{"compound": "Rb2NiSb2", "space_group": "Cmcm", "system": "(100) surface, 14.7 Å film", "method": "DFT-PBEsol", "ionization potential [eV]": 2.69}
{"compound": "CaYSeS", "space_group": "R3m, no. 160", "system": "(11-20) slab, 9.9 Å thin film", "method": "DFT (r2SCAN)", "density of states within about 0.2 eV of the Fermi level [states/eV per atom]": 0.524}
{"compound": "BaS3 (barium trisulfide)", "space_group": "Aea2, no. 41", "system": "(100) slab, 13.7 Å thin film", "method": "hybrid DFT (HSE06)", "computed band gap [eV]": 2.24, "experimental value": "BaS3 (P-421m): band gap = 2.51 eV (nanostructure, diffuse reflectance)"}
{"compound": "Y2Cu2Ga", "space_group": "C2/c", "method": "DFT (LDA)", "remark": "doubtful: it includes the strain energy of another functional's geometry", "formation energy [eV/atom]": -0.39}
{"compound": "Ru2CoNi2Al3", "space_group": "R3m, no. 160", "system": "(11-20) slab, 8.2 Å thin film", "method": "DFT-PBEsol", "work function [eV]": 4.87}
{"compound": "WSnS4", "space_group": "C2/m", "system": "sheet, 1 layer", "method": "SCAN+rVV10", "density of states within about 0.2 eV of the Fermi level [states/eV per atom]": 0.278}
{"compound": "Pd2Al", "system": "(001) thin film, with a thickness of about 15 Å", "method": "LDA (VWN)", "remark": "doubtful", "density of states within about 0.2 eV of the Fermi level [states/eV per atom]": 0.355}
{"compound": "Ac3La", "space_group": "Pm-3m, no. 221", "method": "MACE-MPA-0 (machine-learned potential)", "shear modulus (Hill average) [GPa]": 19.07, "Young's modulus (Hill average) [GPa]": 46.51, "energy of mixing from Ac and La in the Fm-3m structure [meV/atom]": 5.217, "Poisson's ratio (Hill average)": 0.220, "longitudinal speed of sound in a polycrystal [km/s]": 2.598, "transverse speed of sound in a polycrystal [km/s]": 1.557}
{"compound": "FeNi3B2", "space_group": "C2, no. 5", "system": "neutral B-site vacancy (next to 2 B, 4 Fe and 4 Ni), 36-atom supercell, elemental reference states", "method": "DFT-PBEsol", "formation energy [eV]": 1.48}
{"compound": "Na2TiTeO6", "space_group": "R3, no. 146", "system": "neutral Te-site vacancy, 40-atom supercell", "method": "DFT (LDA)", "net spin moment of the cell [μB]": 6.001, "largest spin moment on one atom [μB]": 0.774}
{"compound": "ordered MgS0.5Te0.5", "space_group": "I-42d, no. 122", "system": "(110) slab, 10.7 Å thin film", "method": "DFT-PBEsol", "surface energy [J/m2]": 0.48}
{"compound": "CoNi2Cu3Al6", "space_group": "Cmmm, no. 65", "method": "DFT (r2SCAN)", "density of states within about 0.4 eV of the Fermi level [states/eV per atom]": 0.268, "spin polarisation near the Fermi level [%]": -11.54, "largest spin moment on one atom [μB]": 0.948}
{"compound": "La2Ni4P3", "space_group": "I-4m2, no. 119", "system": "neutral P-site vacancy (6-fold site), 36-atom supercell", "method": "DFT (r2SCAN)", "mean outward shift of the defect site's first shell of neighbours [Å]": 0.064, "largest shift of a host atom [Å]": 0.426}
{"compound": "In3Se2S", "space_group": "P3m1, no. 156", "system": "neutral Se antisite on the S site (site 2 of 2), 36-atom supercell, elemental reference states", "method": "SCAN+rVV10", "remark": "doubtful: it includes the strain energy of another functional's geometry", "formation energy [eV]": 0.19}
{"compound": "Cd4Hg2S3Se3", "space_group": "Pmm2, no. 25", "system": "Se-site P (site 1 of 3), site fraction 1/6", "method": "DFT (r2SCAN)", "lattice constant a [Å]": 4.210, "lattice constant b [Å]": 4.208, "lattice constant c [Å]": 18.28, "mean distance from the doped site to its 4 nearest neighbours [Å]": 2.520, "change in volume per atom [%]": -1.078}
{"compound": "ordered Sr0.5Ca0.5CuF4", "space_group": "I-4, no. 82", "system": "neutral interstitial H, 24-atom supercell", "method": "hybrid DFT (HSE06)", "remark": "doubtful", "computed widest gap near the Fermi level [eV]": 2.241}
{"compound": "InAlGa2P3As", "space_group": "Pm", "method": "evGW0@PBEsol", "computed band gap [eV]": 1.86}
{"compound": "Ga3Al2P2Sb3", "space_group": "R3m", "system": "neutral Sb-on-Ga antisite (next to 1 P and 3 Sb), 30-atom cell, from the pure elements", "method": "DFT-PBEsol", "formation energy [eV]": 2.02}
{"compound": "Ba2MgAu", "space_group": "P4/mmm, no. 123", "system": "(110) slab, 5.7 Å thin film", "method": "DFT (r2SCAN)", "density of states within about 0.2 eV of the Fermi level [states/eV per atom]": 1.035}
{"compound": "MgScGa", "space_group": "Pnma, no. 62", "method": "PET-OMAD-S (machine-learned potential)", "formation energy [eV/atom]": -0.42}
{"compound": "Ru2Si", "space_group": "C2/m, no. 12", "system": "(001) slab, 5.4 Å thin film", "method": "r²SCAN+rVV10", "work function [eV]": 4.68}
{"compound": "Ta2CN", "space_group": "Cmc21", "system": "neutral Ta vacancy, 32-atom cell, from the pure elements", "method": "DFT-PBEsol", "formation energy [eV]": 4.47}
{"compound": "Ti2Pd2GaBi", "space_group": "I-42d, no. 122", "method": "r²SCAN+D3(BJ)", "hole mass (harmonic mean over directions) [m_e]": 0.907}
{"compound": "Mg3Y3CuSi2", "space_group": "P-62m, no. 189", "method": "optB88-vdW", "density of states within about 0.2 eV of the Fermi level [states/eV per atom]": 0.303}